Computed values

We ran DFT-PBEsol on AlMn5 in Cmmm, no. 65 and found that its density of states within about 0.2 eV of the Fermi energy is 1.097 states/eV per atom, its spin polarization near the Fermi level is 48.89 %, its Hill shear modulus is 98.06 GPa, its Hill-averaged Young's modulus is 254.9 GPa, its maximum local spin moment is 2.507 Bohr magnetons and its ν_VRH is 0.300. We ran r2SCAN+D3(BJ) on Te substituting for As in BeGeAs2 in I-42d (1 in 20) and found that its ΔE_sub is 1.35 eV. When the (11-20) facet of Co2RhLa6 in P-31m, no. 162 (13.9 Å thick film) is calculated with AM05 (remark: doubtful: it includes the strain energy of another functional's geometry), the surface formation energy is 1.04 J/m². When the (10-10) facet of Ag3Ca3As2Sb in P-62m, no. 189 (6.2 Å thick film) is calculated with DFT (LDA), the computed energy gap is 0.00 eV. When Ga2NiRh3 in P4/mmm, no. 123 is calculated with DFT-PBEsol, the softest optical mode frequency at q = 0 (negative if unstable) is 93.62 cm-1. When the (11-20) facet of SnNiMn in P6_3/mmc, no. 194 (8.6 Å thick film) is calculated with DFT-PBEsol, the density of states within about 0.2 eV of the Fermi energy is 0.812 states/eV per atom, the spin polarization near the Fermi level is -33.06 % and the maximum local spin moment is 3.571 Bohr magnetons. When Sc substituting for Ca in cubic antiperovskite Ca3GeO in Pm-3m (1 in 24) is calculated with WC (remark: doubtful), the total magnetization of the cell is 0.233 Bohr magnetons and the maximum local spin moment is 0.104 Bohr magnetons. When a neutral vacant rubidium site (VRb) in InLiRb2F6 in Fm-3m, no. 225 (40 atoms/cell) is calculated with DFT (r2SCAN), the average outward displacement of the defect's nearest neighbors is 0.058 Å and the greatest distance moved by any host atom is 0.137 Å. When a two-dimensional crystal of V2PtTe6 in C2/m, no. 12 (layer count 2) is calculated with r2SCAN+D3(BJ), the mean nearest-neighbour (NN) spacing is 2.666 Å, the z_max − z_min of the atomic positions is 9.856 Å and the mean spacing of neighbouring layers is 6.109 Å. We ran DFT (r2SCAN) on Ni3Cu3Pt4Ir4 in P1, no. 1 and found that its mean atomic volume is 13.3 Å³ per atom. When the (001) surface of Pt6Pd5Ga in Immm (11.7 Å film) is calculated with DFT (r2SCAN), the computed energy gap is 0.00 eV. We ran HSE12s+SOC on a two-dimensional crystal of ReWTaS6 in Cm, no. 8 (layer count 2) and found that its computed energy gap is 1.26 eV. When iodine replacing tellurium (ITe) (next to 2 Hf and 1 Zr) in ZrHf3S5Te3 in Pm, no. 6 (1 in every 6 substituted) is calculated with rVV10 (remark: doubtful), the total magnetization of the cell is 0.178 Bohr magnetons and the maximum local spin moment is 0.035 Bohr magnetons. We ran HSE06@PBE on the (11-20) facet of HgCdS2 in R3m, no. 160 (8.3 Å thick film) and found that its computed minimum direct band gap is 1.975 eV. We ran DFT (r2SCAN) on tantalum replacing hafnium (TaHf) (site 1 of 2) in ZnHf4C2Sb in P-6m2, no. 187 (1 in every 16 substituted) and found that its density of states within about 0.4 eV of the Fermi energy is 0.440 states/eV per atom. We ran DFT (r2SCAN) on the (111) facet of Rh6Ca2B in Fm-3m, no. 225 (9.3 Å thick film) and found that its density of states within about 0.2 eV of the Fermi energy is 0.670 states/eV per atom. When Y substituting for Ca (site 1 of 2) in Ca2InGaN2 in P4mm (1 in 8) is calculated with optB86b-vdW (remark: doubtful: it includes the strain energy of another functional's geometry), the ΔE_sub is -1.50 eV. When In3AuSr2 in Cm, no. 8 is calculated with DFT-PBEsol, the E_form is -0.57 eV/atom. We ran DFT-PBEsol on a neutral Sr vacancy in Sr2Ru3O8 in C2/m (26-atom cell, from the pure elements) (remark: doubtful) and found that its E_form is 5.69 eV. When manganese replacing tantalum (MnTa) in wolframite-type scandium tantalate (1 in every 8 substituted) is calculated with vdW-DF-C09 (remark: doubtful: it includes the strain energy of another functional's geometry), the ΔE_sub is 6.20 eV. In experiments on GaTaO4 (P2/c), the band gap is 4.61 eV (powder, diffuse reflectance). We ran mBEEF on wolframite-type gallium tantalate in P2/c, no. 13 and found that its computed largest energy gap near the Fermi level is 3.974 eV and its computed ε(lowest unoccupied) − ε(highest occupied) is 3.974 eV. When gallium replacing tin (GaSn) in SnIrNb6 in Pm-3, no. 200 (1 in every 4 substituted) is calculated with hybrid DFT (HSE06), the density of states within about 0.4 eV of the Fermi energy is 0.737 states/eV per atom. When Zn2CaSb2 in Amm2, no. 38 is calculated with DFT-PBEsol, the E_form is -0.38 eV/atom. We ran DFT (r2SCAN) on a neutral Zn vacancy in Zn2Cr3AlSe8 in R-3m (28-atom cell) and found that its average outward displacement of the defect's nearest neighbors is -0.029 Å and its greatest distance moved by any host atom is 0.117 Å. We ran hybrid DFT (HSE06) on the (100) surface of MgGa2SiN4 in I-42m (9.1 Å film) and found that its EA is 5.60 eV. When NbMo in Fd-3m is calculated with r2SCAN+rVV10, the mean atomic volume is 16.5 Å³ per atom. When lutetium replacing gold (LuAu) in L10 CuAu (1 in every 16 substituted) is calculated with DFT-PBEsol, the density of states within about 0.4 eV of the Fermi energy is 0.312 states/eV per atom. As measured, KTaO3 (Pm-3m) has a volume of 12.69 Å³/atom (298 K, diffraction). We ran hybrid DFT (HSE06) on potassium tantalate in R-3, no. 148 and found that its mean atomic volume is 15.3 Å³ per atom. When a neutral silicon-on-aluminum antisite (SiAl) (4-fold site) in Al3Pt4Sr2Si in C222, no. 21 (30 atoms/cell) is calculated with DFT-PBEsol, the average outward displacement of the defect's nearest neighbors is -0.063 Å and the greatest distance moved by any host atom is 0.063 Å. When Al4Pd3AgMg2 in P1, no. 1 is calculated with DFT-PBEsol, the density of states within about 0.4 eV of the Fermi energy is 0.324 states/eV per atom and the mixing energy relative to MgAg2Al2 and MgPd2Al2 in the C2/m structure is -8.215 meV per atom. When gallium replacing zinc (GaZn) (5-fold site) in Zn8Ag3Sr3 in C2/m, no. 12 (1 in every 16 substituted) is calculated with DFT (r2SCAN), the a-axis lattice constant is 14.29 Å, the lattice constant b is 9.389 Å, the c is 4.500 Å, the average nearest-neighbor distance at the 5-coordinate dopant site is 2.686 Å and the lattice volume change on a per-atom basis is 0.057 %. When Ba7YAu2Ga2 in Imma (far pair) is calculated with DFT-PBEsol, the density of states within about 0.4 eV of the Fermi energy is 0.953 states/eV per atom.